DFT results

Crystal & Symmetry & Case & Method & Remark & Result & measured \\
\hline
Ba$_{3}$Zr$_{2}$TiO$_{9}$ & P$\bar{3}$m1 & substitutional Rb on the Ba site (RbBa) (site 2 of 2), 1 of 9 replaced & DFT-r2SCAN & - & largest local magnetic moment (spin contribution) 0.052 μ_B & - \\
Ga3Al2N2P3 & Cm & - & PET-OMAD-S (machine-learned potential) & - & E$_{f}$ -0.50 eV/atom & - \\
Y4As3Sb & Cmmm & neutral Y vacancy (next to 5 As and 1 Sb), 32-atom cell, from the pure elements & DFT-PBEsol & - & defect formation energy 5.96 eV & - \\
Mg2Pt6B & Fm-3m & - & RPA@r2SCAN & - & E$_{f}$ -0.65 eV/atom & - \\
La$_{6}$RhSb$_{2}$ & P31m & substitutional Pb on the Sb site (PbSb), 1 of 6 replaced & PET-OMAD-S (machine-learned potential) & - & substitution energy 1.30 eV & - \\
ScPd4Ga2Al & R-3m & (10-10) surface, 3.8 Å film & rev-vdW-DF2 & - & DOS within ~0.2 eV of E$_{F}$ 0.529 states/eV per atom & - \\
MnRh$_{2}$Pd$_{6}$ & C2/m & - & DFT-PBEsol & not the ground state & DOS within ~0.4 eV of E$_{F}$ 1.380 states/eV per atom; spin polarisation near the Fermi level 18.68 %; largest local magnetic moment (spin contribution) 3.587 μ_B & - \\
CuSO4 & P21/m & sheet, 3 layers & r2SCAN+D4 & not the ground state & CBM depth below vacuum 6.60 eV & - \\
V3WRu2 & - & (010) film, about 13 Å thick ({110} on the underlying cubic axes), with Co for the outermost Ru & DFT-r2SCAN & - & work function Φ 4.69 eV & - \\
In$_{3}$Al$_{5}$P$_{6}$Sb$_{2}$ & Cm & neutral vacancy on the Al sublattice (VAl) (site 5 of 5), 48-atom host supercell & DFT-r2SCAN & - & average outward movement of the atoms coordinating the defect site 0.075 Å; greatest distance moved by any host atom 0.157 Å & - \\
Tl$_{2}$InTiCl$_{6}$ & R$\bar{3}$ & - & PBEsol+DMFT & - & maximum PM-phase persistent d-shell moment 1.003 μ_B; max. d-shell μ$_{inst}$ 1.409 μ_B & - \\
Ni$_{2}$AlSi$_{3}$ & C222$_{1}$ & - & DFT-HSE06 & - & calculated electronic band gap 0.00 eV & - \\
Zr4NbZn5 & P4/mmm & - & DFT-PBEsol & - & wavenumber of the lowest-lying optical phonon at the Brillouin zone centre (negative if imaginary) 65.70 cm^-1 & - \\
USi & Pnma & - & DFT-PBEsol & - & calculated electronic band gap 0.00 eV & - \\
UFeSi & Pnma & Co substituting for Fe, 1 in 8 & DFT (LDA) & - & DOS within ~0.4 eV of E$_{F}$ 1.591 states/eV per atom; total magnetization of the cell 0.000 μ_B; largest local magnetic moment (spin contribution) 0.000 μ_B & - \\
SnGe$_{3}$Si & R3m & substitutional Ga on the Sn site (GaSn) (site 1 of 2), 1 of 6 replaced & DFT-r2SCAN & - & DOS within ~0.4 eV of E$_{F}$ 0.092 states/eV per atom & - \\
CaSnO$_{3}$ & Cmcm & - & B3LYP & - & volume per atom 12.5 A^3/atom & CaSnO3 (Pm-3m): volume = 10.97 Å³/atom (diffraction) \\
V2WFe & Fm-3m & (110) surface, 4.2 Å film & PBEsol+DMFT & - & maximum PM-phase persistent d-shell moment 0.444 μ_B; max. d-shell μ$_{inst}$ 1.889 μ_B; mass enhancement factor 1.311 & - \\
W$_{2}$Mo$_{5}$ & I4/mmm & (001) surface, film thickness 11.0 Å & DFT-PBEsol & doubtful & DOS within ~0.2 eV of E$_{F}$ 0.844 states/eV per atom & - \\
C14 YbOs$_{2}$ & - & neutral vacancy on the Os sublattice (VOs) (6-fold site), 36-atom simulation cell, Yb-rich chemical potentials & DFT-HSE06 & doubtful: it includes the strain energy of another functional's geometry & defect formation energy 2.96 eV & - \\
BaLa2Co & R3m & Ru substituting for Co, 1 in 7 & DFT-r2SCAN & - & cell parameter a 4.163 Å; length of lattice vector c 30.01 Å; average bond length at the dopant site (6 nearest neighbors) 2.828 Å; relative change in mean atomic volume 0.749 % & - \\
CrRh$_{6}$Ga & P4/mmm & neutral antisite Cr on the Ga sublattice (CrGa), 32-atom cell, μ$_{i}$ = μ$_{i}$(pure element) & DFT-r2SCAN & - & defect formation energy 0.63 eV & - \\
Be$_{12}$Fe & I4/mmm & neutral vacancy on the Fe sublattice (VFe), 52-atom host supercell & DFT-HSE06 & - & DOS within ~0.4 eV of E$_{F}$ 0.138 states/eV per atom & - \\
Au$_{2}$InAl$_{3}$ & P$\bar{4}$m2 & neutral antisite Au on the In sublattice (AuIn), 24-atom cell, μ$_{i}$ = μ$_{i}$(pure element) & PET-OMat-S (machine-learned potential) & - & defect formation energy 0.19 eV & - \\